Calculated properties

Compound  Symmetry  Case  Functional  Result  measured
Cr$_{2}$SiB$_{2}$  #194  nonmagnetic calculation  r²SCAN  V/N 9 Å³/atom  -
V$_{2}$O$_{3}$  #73  -  r²SCAN  V/N 10 Å³/atom  V2O3 (R-3c): volume = 9.91 Å³/atom (diffraction)
TaRhPt$_{2}$  #63  -  r²SCAN  modulus of rigidity 118 GPa; E-modulus 311 GPa  -
BiTh$_{3}$Se$_{4}$I  #6  -  HSEsol  calculated E$_{g}$^dir 0.35 eV; mass density 9.28 g/cm³; energy above the convex hull of competing phases 64 meV/atom  -